rhombohedral InWN₃ [R3c, rhombohedral] was studied in DD-r2SCANH, where its computed smallest direct gap equals 2.941 eV.

hexagonal TiSiO₄ [P6₃mc, hexagonal] was studied in GAM, where its computed smallest direct gap equals 3.921 eV.

Within DFT (LDA), rhombohedral SnPb₄Se₂Te₃ [R3m, rhombohedral] is found to have a computed band gap of 0.3 eV.

Within r2SCAN+D3(BJ), RbK3Zn2Se4 [Cm] is found to have a formation energy of -1.2 eV per atom.

Within HSE06+D3, trigonal HgO [P3₂21, trigonal] (+1.6% [0001] uniaxial strain) is found to have a lowest optical phonon at the zone centre (negative if imaginary) of 33.17 cm⁻¹.

orthorhombic ordered MoIn₀.₅Ga₀.₅O₄ [Imm2, orthorhombic] was studied in DFT-HSE06 (remark: doubtful), where its computed band gap equals 0.8 eV.

Within DFT-PBEsol, rhombohedral InAsO₂ [R3̄m, rhombohedral] (at the lattice parameters of InScO₂) is found to have a density of states within about 0.2 eV of the Fermi level of 0.180 states/eV per atom and a mean Fermi velocity of 9.176 10⁵ m/s.

Within DFT-r2SCAN, pyrite-type ZnO₂ ((110)-plane biaxial strain: +1%) is found to have a computed band gap of 2.8 eV. Experiment gives ZnO2 (Pa-3) a band gap of 4.6 eV (nanostructure, optical absorption).

Within MN15-L, tetragonal ZrMoN [P4/nmm, tetragonal] (at p = 12 GPa) is found to have a computed band gap of 0.0 eV.

Cd4Be2STe5 [P3m1] was studied in DFT-r2SCAN, where its hole mass (harmonic mean over directions) equals 0.303 m_e.

Within DFT-r2SCAN, La2TaNbSe8 [C2] is found to have a hole mass (harmonic mean over directions) of 0.338 m_e.

tetragonal GdTaSbO [P4/nmm, tetragonal] was studied in DFT-r2SCAN, where its density of states within about 0.2 eV of the Fermi level equals 0.541 states/eV per atom, its spin polarisation near the Fermi level equals 27.36 % and its largest spin moment on one atom equals 6.751 μB.

monoclinic ordered Mg₀.₅Zn₀.₅Zr₀.₅Ti₀.₅N₂ [P2/m, monoclinic] was studied in TASK, where its computed band gap equals 1.4 eV.

Within PBEsol+SOC, PbAl2S4 [I422] is found to have an electron effective mass of 0.26 electron masses.

RbYS2 [P63/mmc] (+2.25% biaxial strain in the (10-10) plane) was studied in DFT-HSE06, where its volume equals 28 Å³ per atom. Experiment gives unstrained RbYS2 (R-3m) a volume of 26.95 Å³/atom (302 K, diffraction).

monoclinic PbCd₃S₄ [Cm, monoclinic] was studied in DFT (LDA), where its electron effective mass equals 0.36 electron masses.

Within DFT-PBEsol, trigonal ordered Mg₀.₅Hg₀.₅S₀.₂₅Se₀.₇₅ [P3m1, trigonal] (remark: without LO-TO splitting) is found to have a highest zone-center phonon of 343 cm⁻¹.

tetragonal ordered Sr₀.₈Ca₀.₂Te [I4/mmm, tetragonal] was studied in DFT-HSE06, where its computed smallest direct gap equals 2.493 eV.

Within r2SCAN+D3(BJ)-ATM, trigonal In₂GaAl₃P₆ [P31m, trigonal] is found to have a formation energy of -0.6 eV per atom.

Within DFT-HSE06, tetragonal SrNi₂Si₂N [I4/mmm, tetragonal] is found to have an elastic constant C33 of 305.5 GPa, an elastic constant C44 of 67.26 GPa, a Poisson's ratio (Hill average) of 0.300, a longitudinal speed of sound in a polycrystal of 6.390 km/s, a transverse speed of sound in a polycrystal of 3.413 km/s and an elastic Debye temperature of 467.3 K.

Within DFT-r2SCAN, rhombohedral CaLaAsSe [R3m, rhombohedral] (remark: without LO-TO splitting) is found to have a highest zone-center phonon of 212 cm⁻¹.

Within DFT-r2SCAN, Cs2SnBr3ClI2 [Fmm2] is found to have a highest zone-centre vibration of the computed cell of 264.0 cm⁻¹ and an energy of mixing from Cs2SnBr4I2 and Cs2SnCl4I2 in the I4/mmm structure of 1.775 meV/atom.

tetragonal BaAgC₂ [P4/mmm, tetragonal] was studied in WC, where its computed band gap equals 0.0 eV.

TiRuNiAl [F-43m] (on the lattice of TiFeNiAl) was studied in HSE03, where its magnetic moment equals 0.2 μB per atom.